Computed values

When Pt₃Mg₅ [I4/mcm] is calculated with N12 (remark: doubtful: it includes the strain energy of another functional's geometry), the ΔHf is -0.6 eV/atom. When As substituting for O (site 1 of 2) in Sn3O4 [P21/c] (1 in 16) is calculated with r2SCAN+D3(BJ), the unit cell dimension a is 7.945 Å, the lattice parameter b is 5.010 Å, the cell length c is 5.892 Å, the ⟨d⟩ from the doped site to its 3 NNs is 2.589 Å and the volumetric strain based on volume per atom is 3.157 %. Measurements on Sr2RuO4 (I4/mmm) find a volume of 13.63 Å³/atom (295 K, diffraction). We ran r²SCAN on K2NiF4-type SRO214 and found that its average volume per atom is 14 Å3/atom. We ran BLYP on the (001) facet of BiAuAs [P2₁3] (13.1 Å film) and found that its N(E) within ~0.2 eV of EF is 0.394 states/eV per atom. When the (100) facet of CoHfSi [P4/nmm] (11.1 Å film) is calculated with HISS, the calculated bandgap is 0.0 eV. We ran HSE06 on Al substituting for Si (AlSi) (site 9 of 10) in SnGeSi₁₀ [P3m1] (1 in 40) and found that its calculated widest band gap in the vicinity of the Fermi level is 0.403 eV and its calculated electronic gap between occupied and empty levels is 0.000 eV. We ran PET-OMat-S (machine-learned potential) on Pb₂MgSSe₂ [P3m1] and found that its lowest q = 0 optical phonon frequency ν_opt (minus sign if imaginary) is 43.86 1/cm. When a (110) film of InGaBi2 (about 13 Å thick (on the ordered crystal's own axes), with As for the outermost Bi) is calculated with PBEsol, the work function Φ is 4.2 eV. We ran PBEsol on the (112̄0) facet of GaInF₆ [R3̄] (10.3 Å film) and found that its ionization potential (IP) is 9.8 eV. When BiSn₂Pd₉ [P4/mmm] is calculated with PET-OMAD-S (machine-learned potential), the ΔHf is -0.4 eV/atom. We ran r2SCAN+D3(BJ) on a 2D form of VZr₂Hf₂Se₁₀ [C2/m] (2 layers) and found that its N(E) within ~0.2 eV of EF is 0.192 states/eV per atom, its spin polarization P close to the Fermi level is 59.66 % and its maximum site-projected spin moment is 1.353 μ_B. As measured, Al (Fm-3m) has a mean surface energy of 1.14 J/m² (at 23-32% of melting temperature, possibly oxidized surface, void annealing). When the (101̄1) facet of aluminium [R3̄m] (12.2 Å film) is calculated with vdW-DF-cx (remark: doubtful: it includes the strain energy of another functional's geometry), the E_surf is 1.1 J m⁻².